Simulation summary

## Cr2P [P-62m]
r2SCAN+rVV10 results
volume: 13 Å³/atom
measured: Cr2P (Imm2): volume 12.10 Å³/atom (diffraction)

## Mg2SiO4 [Pbam, #55]
hybrid DFT (HSE06) results
complexity factor of the electrons in HSE06: 1
electron mass in HSE06, in the lightest direction: 0.39 mₑ
electron mass in HSE06, in the heaviest direction: 0.44 mₑ
least vertical distance from the electrons' band to the next, near its edge, in HSE06: 1.88 eV
assured complexity factor of the electrons in HSE06: 1
assured density-of-states mass of the electrons in HSE06: 0.40 mₑ

## HgSbAs [P3m1, #156]
r2SCAN+rVV10 results
net magnetic moment: 0.0 μB/atom

## antiperovskite Mn3ZnN [Pm-3m]
DFT (r2SCAN) results
density: 6.57 g/cm³
energy above competing phases: -17 meV/atom
states at Fermi level: 0.34 per eV per atom

## chalcopyrite AgInTe2
r2SCAN+rVV10 results
formation energy: -0.3 eV/atom
measured: formation enthalpy -115 kJ/mol (at 298 K, by electromotive force measurements)

## MgIn2S4 [P4_122, #91]
DFT (r2SCAN) results
volume: 22 Å³/atom
measured: MgIn2S4 (Fd-3m): volume 21.80 Å³/atom (diffraction)

## Ba2YAlTe5 [Cmc2_1, #36]
r2SCAN+rVV10 results
shear modulus: 17 GPa
Young's modulus: 44 GPa

## Sr2PtAgSn2 [Pmc2_1, #26]
r2SCAN+rVV10 results
formation energy: -0.7 eV/atom

## Ni4Be3Al [P4/mmm, #123]
r2SCAN+rVV10 results
volume: 9 Å³/atom

## Co3CuN [Pm-3m]
DFT (r2SCAN) results
shear modulus: 100 GPa
Young's modulus: 261 GPa

## monoclinic UFeGe [P2_1/m, #11]
DFT (r2SCAN) results
volume: 18 Å³/atom

## La2NF [R-3m, #166], (0001) facet
BEEF-vdW, on RPBE's structures results
adsorption energy of O by BEEF-vdW: -2.94 eV